According to HSEsol, the (101̄1) facet of hexagonal magnesium diboride (slab thickness = 10.6 Å) has a theoretical band gap E_g of 0.00 eV. Experiment gives bulk MgB2 (P6/mmm) a band gap of 0 eV (a metal, no gap).
At the r²SCAN level, ZrTa₂MoGe₂ (Fmm2) shows a theoretical band gap E_g of 0.00 eV.
At the BLYP level, a neutral N-site vacancy (3-fold site) in NaHCN₂ (Pbcm) (40-atom cell, chemical potentials of the pure elements) (remark: doubtful: it includes the strain energy of another functional's geometry) shows an E_form of 2.58 eV.
According to HSE, As replacing S (next to 5 Pb and 1 Sn) in Pb₃Sn₂S₃Te₂ (Cm) (sublattice concentration 1/9) (remark: doubtful: it includes the strain energy of another functional's geometry) has a substitution energy of 1.40 eV.
At the DFT-LDA level, the (0 1 0) facet of Zr₂Co₂Al (Immm) (slab thickness = 10.4 Å) shows a WF of 4.46 eV.
At the HSE level, Fe replacing Ir in CaIrO₃ (calcium iridate) (Cmcm) (sublattice concentration 1/6) (remark: doubtful: the cells may be in different spin or electronic states, so their differences needn't come from the stated change) shows a near-Fermi-level density of states (DOS, window half-width ≈ 0.4 eV) of 0.025 states/eV per atom.
According to HSE, the (101̄0) facet of Mg₅Bi (R32) (slab thickness = 9.6 Å) (remark: doubtful: it includes the strain energy of another functional's geometry) has a surface energy per unit area of 0.58 J/m^2.
According to HSE, Ta₄N₃ (Fmmm) has a near-Fermi-level density of states (DOS, window half-width ≈ 0.4 eV) of 0.254 states/eV per atom.
At the PET-OMat-S (machine-learned potential) level, Ti₂V₂C₃ (C2/m) shows a polycrystalline shear modulus in the Voigt-Reuss-Hill approximation of 148.0 GPa, a Young's modulus E in the Hill approximation of 357.6 GPa, a Poisson's ratio (Hill) of 0.208, a longitudinal acoustic velocity (polycrystalline average) of 8.877 km/s, a v_t (polycrystal) of 5.387 km/s and a θ_D from elastic constants of 800.0 K.
According to GGA-PBEsol, neutral Ar in an interstitial position in BaCa₂LaCu (P4/mmm) (30 atoms/cell) has a near-Fermi-level density of states (DOS, window half-width ≈ 0.4 eV) of 1.156 states/eV per atom.
According to r²SCAN+rVV10, a neutral Cu-on-Sn antisite in Ni3AgCu2Sn2 (P-4m2) (32-atom cell) has a near-Fermi-level density of states (DOS, window half-width ≈ 0.4 eV) of 0.480 states/eV per atom.
According to TM, the (110) surface of CoFe (Pm-3m) (7.9 Å film) (remark: doubtful: it includes the strain energy of another functional's geometry) has a surface energy per unit area of 2.99 J/m^2.
According to r²SCAN+SOC, LaYSbBi (R3m) has a near-Fermi-level density of states (DOS, window half-width ≈ 0.4 eV) of 0.157 states/eV per atom.
At the GGA-PBEsol level, the (100) surface of MnAlGe (Pnma) (12.4 Å film) shows a magnetic moment of 0.21 Bohr magnetons per atom.
At the GGA-PBEsol level, Nb substituting for V in Ti4VN4 (I4/m) (1 in 4) shows a near-Fermi-level density of states (DOS, window half-width ≈ 0.4 eV) of 0.458 states/eV per atom.
At the GGA-PBEsol level, K₂AgSb (Cmcm) shows a mean atomic volume of 33.2 Å^3/atom. When K2AgSb (C2221) is measured, the volume is 33.97 Å³/atom (diffraction).
According to r²SCAN, BaSr₂Fe₃O₉ (P3̄m1) has a density ρ of 5.971 g cm⁻³, an average nearest-neighbor distance ⟨d_NN⟩ of 2.087 Å, a lattice parameter a of 5.472 Å, a cell parameter along the c axis of 6.693 Å, a Ba–neighbour distance averaged over the 12 closest atoms of 2.753 Å and a Sr–neighbour distance averaged over the 12 closest atoms of 2.726 Å.
At the MACE-MPA-0 (machine-learned potential) level, the (1 0 0) facet of Y₂Ge₃N₄O₃ (P4̄2₁m) (slab thickness = 3.9 Å) shows a surface energy per unit area of 1.69 J/m^2.
At the PET-OMAD-S (machine-learned potential) level, the (11-20) surface of CaAu2AgZn2 (P-3m1) (8.9 Å film) shows a surface energy per unit area of 0.99 J/m^2.
At the HSE level, a neutral Ti-site vacancy (14-fold site) in Ti₃Fe (Cmcm) (24-atom supercell, Fe-rich conditions) (remark: doubtful: it includes the strain energy of another functional's geometry) shows an E_form of 2.95 eV.
At the LAK level, AgGaTe2 (I-42d) shows a theoretical widest gap in the density of states around E_F of 0.945 eV and a theoretical ε(lowest unoccupied) − ε(highest occupied) of 0.945 eV. Experiment gives it a band gap of 1.32 eV (chalcopyrite, 300 K).
At the r²SCAN level, the (010) surface of MgPb2S3 (Immm) (11.5 Å film) shows an electron affinity of 3.07 eV.
According to PBEsol+D3(BJ), Na2GeS3 (P21/c) (remark: doubtful: it includes the strain energy of another functional's geometry) has a formation energy from the elements of -0.93 eV per atom.
According to AM05, Pt4CuAl7 (R3m) has a near-Fermi-level density of states (DOS, window half-width ≈ 0.4 eV) of 0.386 states/eV per atom.